First-principles data

Within PBEsol, GaAlN2 (P3m1) (-1% (0001) biaxial strain) is found to have a volume of 11 Å³ per atom.
Within PBEsol, WRe (Cmmm) is found to have a density of states within about 0.2 eV of the Fermi level of 0.831 states/eV per atom and a mean Fermi velocity of 6.966 10⁵ m/s.
3C-SiC was studied in PET-OMat-S (machine-learned potential), where its volume equals 10 Å³ per atom. In the lab, it shows a volume of 10.35 Å³/atom (diffraction).
Within PBEsol, PbSnGe2 (P-4m2) is found to have a volume of 30 Å³ per atom.
zinc-blende ZnS (F-43m) (+1.6% (001) biaxial strain) was studied in PBEsol, where its volume equals 19 Å³ per atom. Experimentally, unstrained ZnS (F-43m) has a volume of 19.84 Å³/atom (diffraction).
Ta2MoC3 (I4/mmm) was studied in PBE, where its density of states within about 0.2 eV of the Fermi level equals 0.378 states/eV per atom.
Within TPSS, Ti3Ni3GeSi2 (P-62m) (at 12 GPa) is found to have a density of states within about 0.2 eV of the Fermi level of 0.571 states/eV per atom.
Within PBEsol, Mg4Se3Te (P3m1) (-0.8% uniaxial strain along [1-100]) is found to have a static dielectric constant of 8.